Calculated properties

With PET-MAD-S 1.6 (machine-learned potential), we obtain for C15 Mg2La (Fd-3m) a formation energy from the elements of -0.17 eV per atom.
With DFT (LDA), we obtain for Heusler MgNi2Sn a bulk modulus of 145 GPa.
With GFN1-xTB (tight binding), we obtain for SiGe (P3m1) (+1.5% uniaxial strain along [0001], other dimensions held) (remark: without LO-TO splitting) an ω_max(Γ) of 414 cm-1. Experimentally, Si0.5Ge0.5 (diamond-type random alloy, Fd-3m) has a highest zone-centre phonon of 490 cm⁻¹ (film, 300 K, Raman scattering).
With DFT-PBEsol, we obtain for HgBa2CuO4 (P4/mmm, no. 123) an atomic volume of 18.0 Å3/atom.
Calculations on In4P3As (R3m, no. 160) (biaxial ε_∥ = -1%, (0001) plane) with GFN1-xTB (tight binding) yield an E_strained − E_unstrained of 1.900 meV per atom and an average in-plane stress (tensile positive) of -1.126 GPa.
With DFT-PBE, we obtain for Sr3Ti2HfO9 (P4/mmm, no. 123) (biaxial ε_∥ = +1.5%, (001) plane) an E_strained − E_unstrained of 5.944 meV per atom and an average in-plane stress (tensile positive) of 5.016 GPa.
Calculations on rock-salt PbTe with r2SCAN+rVV10 yield a polycrystalline Poisson's ratio ν (Hill average) of 0.246, a longitudinal acoustic velocity (polycrystalline average) of 3.183 km/s, a v_t (polycrystal) of 1.847 km/s and a Debye temperature Θ_D from the average sound velocity of 188.0 K. Measurements on it find a Poisson's ratio of 0.27 (cubic, 293 K, polycrystal average from single-crystal data), a longitudinal speed of sound of 2900 m/s (NaCl type), a transverse speed of sound of 1600 m/s (NaCl type) and a Debye temperature of 168 K (rocksalt, single crystal, calorimetric, thermal relaxation calorimetry).
With DFT (LDA), we obtain for TiSiO4 (P-3m1, no. 164) (4 GPa) a reciprocal of the direction-averaged inverse hole effective mass of 1.058 m_e.
Calculations on CoRuAl2 (P4/mmm, no. 123) (under uniaxial strain of +1.5% in the [001] direction) with DFT-PBEsol yield an average transverse strain of -0.458 %.
Calculations on TiHf2NbO8 (P2) with DFT-r2SCAN yield a magnetic moment of 0.08 μB/atom.
Calculations on CoFe (P-6m2) with MEAM (force field) yield an atomic volume of 11.4 Å3/atom. Measurements on CoFe (Pm-3m) find a volume of 11.66 Å³/atom (diffraction).
Calculations on In2AlAs3 (P3m1, no. 156) (under uniaxial strain of -1.2% in the [11-20] direction) with B3LYP yield a computed minimum direct band gap of 1.258 eV.
With EAM (force field), we obtain for Ti3TaAl8 (Imm2, no. 44) ((010) in-plane biaxial strain of +2%, no out-of-plane cell relaxation) an E_strained − E_unstrained of 5.843 meV per atom and an average in-plane stress (tensile positive) of 2.424 GPa.
Calculations on MnSbS3 (R-3) (-2.4% biaxial strain in the (0001) plane) with DFT-HSE06 yield a computed minimum direct band gap of 1.136 eV and a maximum spin magnetic moment on a single atom of 3.290 Bohr magnetons.
With PET-OMat-S (machine-learned potential), we obtain for In2GaSb3 (Pm, no. 6) (under uniaxial strain of -1.5% in the [001] direction) an atomic volume of 34.0 Å3/atom.
With GFN1-xTB (tight binding), we obtain for hexagonal-diamond Ge (P6_3/mmc, no. 194) (biaxial ε_∥ = -1.2%, (0001) plane) an E_strained − E_unstrained of 3.430 meV per atom and an average in-plane stress (tensile positive) of -1.859 GPa.
With DFT-r2SCAN, we obtain for SiC (Cm) a N(E) within ~0.2 eV of E_F of 0.141 states/eV per atom.
With DFT-PBEsol, we obtain for Sn3SiO8 (R-3, no. 148) a VRH shear modulus G of 116.8 GPa, an E_Hill of 300.5 GPa, an elastic tensor component C11 of 417.3 GPa, an elastic tensor component C12 of 174.8 GPa and an elastic tensor component C13 of 117.5 GPa.
With optB88-vdW, we obtain for MoW3Te8 (Pm) (-2.4% uniaxial strain along [100]) (remark: doubtful: the cells may differ in a second way, such as a distortion that only some of them made, so their differences needn't come from the stated change) a N(E) within ~0.4 eV of E_F of 0.276 states/eV per atom.
Calculations on CoF3 (R-3c) with revPBE yield a magnetic moment of 0.55 μB/atom.
Calculations on Co5AgF12 (Cmmm, no. 65) with DFT-r2SCAN yield a maximum spin magnetic moment on a single atom of 2.850 Bohr magnetons.
With DFT (LDA), we obtain for PbBi2SnO6 (R3) (+2% biaxial strain in the (10-10) plane) a reciprocal of the direction-averaged inverse hole effective mass of 1.360 m_e, an E_strained − E_unstrained of 1.000 meV per atom and an average in-plane stress (tensile positive) of 0.695 GPa.
Calculations on LuHf2Zr (Pmm2, no. 25) with DFT (LDA) yield a N(E) within ~0.2 eV of E_F of 0.746 states/eV per atom and a ⟨v_F⟩ of 2.931 10⁵ m/s.
With r2SCAN+rVV10, we obtain for Rb2PbCuBr6 (Fm-3m) (remark: doubtful) a N(E) within ~0.2 eV of E_F of 0.207 states/eV per atom.
With GFN1-xTB (tight binding), we obtain for Ge7C (C2/m) a N(E) within ~0.4 eV of E_F of 0.103 states/eV per atom, a VRH shear modulus G of 37.36 GPa, an E_Hill of 96.85 GPa, a polycrystalline Poisson's ratio ν (Hill average) of 0.296, an empirically predicted hardness H_V of 5.641 GPa and a longitudinal acoustic velocity (polycrystalline average) of 5.028 km/s.
Calculations on GeSi3O8 (P3, no. 143) with AM05 yield a computed minimum direct band gap of 4.635 eV.
With DFT-PBE, we obtain for TiVO4 (P2_1/m, no. 11) (biaxial ε_∥ = -3%, (100) plane) (remark: doubtful: the cells may differ in a second way, such as a distortion that only some of them made, so their differences needn't come from the stated change) an E_strained − E_unstrained of 11.99 meV per atom and an average in-plane stress (tensile positive) of -2.921 GPa.
With PET-OMat-S (machine-learned potential), we obtain for AlBNP (P3m1, no. 156) (remark: doubtful: it includes the strain energy of another functional's geometry) a formation energy from the elements of -0.07 eV per atom.
Calculations on SbVS4 (P3m1, no. 156) with PBE+D3(BJ) yield an atomic volume of 19.9 Å3/atom.
With DFT-PBE, we obtain for Ga2AlAs2Sb (I-4m2, no. 119) (biaxial ε_∥ = +1%, (001) plane) (remark: without LO-TO splitting) an ω_max(Γ) of 339 cm-1.
Calculations on Pb3Ge13 (P3m1) with PET-OMat-S (machine-learned potential) yield a VRH shear modulus G of 25.06 GPa, an E_Hill of 63.62 GPa, an elastic tensor component C11 of 79.07 GPa, an elastic tensor component C12 of 29.64 GPa, an elastic tensor component C13 of 25.98 GPa and an elastic tensor component C33 of 92.99 GPa.
With PBE0@PBE, we obtain for an atomically thin sheet of Al2TeSe (biaxial in-plane strain ε = +1%) a computed minimum direct band gap of 3.169 eV.